DFT results

Compound & Space group & Case & measured & Method & Remark & Result \\
\hline
In2Al2As3Sb & Cm & - & - & PBEsol & - & formation energy per atom -0.2 eV per atom \\
BaCu3Si & R3m, rhombohedral & - & - & PBEsol & - & cell volume per atom 19 Å^3/atom \\
Cu2InBS4 & I-4, tetragonal & - & - & PET-OMat-S (machine-learned potential) & - & cell volume per atom 18 Å^3/atom \\
V2InN & P63/mmc & on the lattice of Ti2InN & - & PBEsol & - & ρ(300 K) 54 micro-ohm cm \\
Ga3BNSb3 & Amm2, orthorhombic & same cell size and shape as Ga3BNAs3 & - & PBEsol & - & avg. NN distance rNN 2.021 Å; mean radius of the first coordination shell around the antimony site 2.138 Å \\
Mo2Ag2Cu & I4mm & +2.4% uniaxial strain along [001] & - & vdW-DF-cx & - & cell volume per atom 15 Å^3/atom \\
ZrRuTe & F-43m, cubic & +1.6% strain applied along the [111] axis & - & LDA & - & cell volume per atom 20 Å^3/atom \\
Mg2In2O5 & R3m, rhombohedral & - & - & rev-vdW-DF2 & doubtful & harmonic mean of the directional hole effective masses 2.481 m₀ \\
delafossite YCuO2 & R-3m, rhombohedral & +1.5% [11-20]/[1-100] shear strain & - & LDA & - & strain energy 0.705 meV atom⁻¹; tangential stress 0.937 GPa \\
Heusler TiCu2Al & - & -1.5% strain applied along the [110] axis & - & HISS & - & theoretical band gap 0.0 eV \\
MgLi2SiTe4 & I-42m & -1% uniaxial strain along [100] & - & r²SCAN & - & unit-cell parameter c 12.66 Å; D_calc 3.949 g/cm3; avg. NN distance rNN 2.616 Å; minimum first-shell coordination distance d_min of Li 2.729 Å; longest Li–neighbour distance in the first coordination sphere 2.731 Å; strain averaged over the two transverse directions 0.405 % \\
TiPdSi & P-62m, hexagonal & - & - & PBEsol & - & C33 243.0 GPa; C44 112.8 GPa; Poisson's ratio (Hill) 0.291; longitudinal acoustic velocity (polycrystalline average) 6.559 km/s; polycrystalline transverse sound velocity 3.563 km/s; Debye characteristic temperature from elastic data 485.4 K \\
Y4AsBiSb2 & Cmmm & -3.6% biaxial strain in the (001) plane & - & r²SCAN & - & a 8.396 Å; lattice parameter b 11.84 Å; unit-cell parameter c 4.440 Å; D_calc 6.644 g/cm3; avg. NN distance rNN 2.937 Å; minimum first-shell coordination distance d_min of Bi 3.060 Å \\
CsAgCdTe2 & I-4m2, tetragonal & - & - & PBEsol & - & minimum optical phonon frequency ω_min at the Γ point (imaginary modes negative) 25.86 cm^-1 \\
BaNbNO2 & P4mm, tetragonal & - & BaNbNO2 (alloy, Pm-3m): band gap 1.7 eV & HISS & - & theoretical band gap 3.6 eV \\
LuSc3In4 & I4/mmm & - & - & PBEsol & - & longitudinal acoustic velocity (polycrystalline average) 4.069 km/s; polycrystalline transverse sound velocity 2.228 km/s; Debye characteristic temperature from elastic data 263.3 K \\